Simulation summary

According to DFT-HSE06, USiS (space group P4/nmm) has a calculated VBM–CBM gap of 0.00 eV.
Measurements on unstrained BiSBr (Pnma) find an optical gap of 1.96 eV (optical absorption). At the rev-vdW-DF2 level, BiSBr (space group Pnma) (on the lattice of BiSI) shows a calculated VBM–CBM gap of 1.82 eV.
According to DFT-HSE06, tetragonal Fe4RuTi5 (space group P4/mmm) has a calculated VBM–CBM gap of 0.00 eV.
At the DFT-HSE06 level, rhombohedral Hg2Mg2SSe3 (space group R3m) shows a calculated VBM–CBM gap of 0.94 eV.
According to r2SCANh, phenanthrene (C14H10) (under 2 GPa) has a calculated VBM–CBM gap of 3.34 eV.
According to HSE03, rhombohedral CoLiSe2 (space group R-3m) has a calculated VBM–CBM gap of 0.89 eV.
According to DFT-HSE06, monoclinic PtSnSe4 (space group C2/m) has a calculated VBM–CBM gap of 1.04 eV.
At the HSE06+D3(BJ) level, triclinic C32H34N2O2S2 (space group P-1) (under 1.5 GPa) (remark: doubtful: the cell isn't fully relaxed) shows a calculated VBM–CBM gap of 1.29 eV.
According to DFT-HSE06, orthorhombic HgNa2Br4 (space group Cmmm) has a calculated VBM–CBM gap of 2.99 eV.
At the DFT-HSE06 level, orthorhombic AlGa2As3 (space group Cmc21) (Cmc21 ordered phase, 33% dissimilar pairs) shows a calculated VBM–CBM gap of 1.71 eV.
At the DFT-PBEsol level, trigonal Hf2CaBa3O8 (space group P-3m1) (lattice parameters set to Ba3CaGe2O8 values) (remark: doubtful: two programs disagree under PBEsol) shows a calculated VBM–CBM gap of 3.63 eV.
According to vdW-DF-cx, tetragonal NiIr3Si2 (space group I-42d) has a calculated VBM–CBM gap of 0.00 eV.
According to HISS, cubic CoFeReGe (space group F-43m) has a calculated VBM–CBM gap of 0.00 eV.
At the DFT (LDA) level, a free-standing 2D crystal of Re2S2SeTe shows a calculated VBM–CBM gap of 0.00 eV.
As measured, FeSi (P213) at ambient pressure has a band gap of 0.04 eV (approximate, correlated semiconductor, low-temperature gap). At the GW (G₀W₀@PBE) level, B20 FeSi (under 8 GPa) shows a calculated VBM–CBM gap of 0.28 eV.
At the DFT-HSE06 level, tetragonal PtFe2Mn (space group I-4m2) (lattice parameters set to MoFe2Pt values) shows a calculated VBM–CBM gap of 0.00 eV.
In experiments on Kr (solid) at ambient pressure, the band gap is 11.6 eV (ionization to conduction band bottom). According to rVV10, Kr (space group Fm-3m) (at 3 GPa) has a calculated VBM–CBM gap of 7.04 eV.
According to DFT-HSE06, trigonal SnSr2Te3 (space group P-3m1) (lattice parameters set to Ca2SnTe3 values) has a calculated VBM–CBM gap of 1.77 eV.
At the HSE12s level, monoclinic Cd4KRbCs2P4 (space group C2/m) (+2% (010) biaxial strain) shows a calculated VBM–CBM gap of 0.81 eV.
According to DFT-HSE06, rhombohedral HoNaS2 (space group R-3m) (remark: not the ground state) has a calculated VBM–CBM gap of 3.21 eV.
Experimentally, Ca3SiO (Pnma) at ambient pressure has a band gap of 0.87 eV (powder, diffuse reflectance). According to GW (G₀W₀@HSE06), orthorhombic Ca3SiO (space group Pnma) (under 3 GPa) has a calculated VBM–CBM gap of 0.85 eV.
At the DFT-PBEsol level, tetragonal PdTiSi2 (space group P4/mmm) (-1% (001) biaxial strain) shows a calculated VBM–CBM gap of 0.00 eV.
According to DFT-HSE06, GeSi4C5 (space group P3m1) (on the lattice of SnSi4C5) has a calculated VBM–CBM gap of 2.57 eV.
At the PBEsol+DMFT level, tetragonal BiFeCu (space group P4/nmm) shows a calculated VBM–CBM gap of 0.00 eV.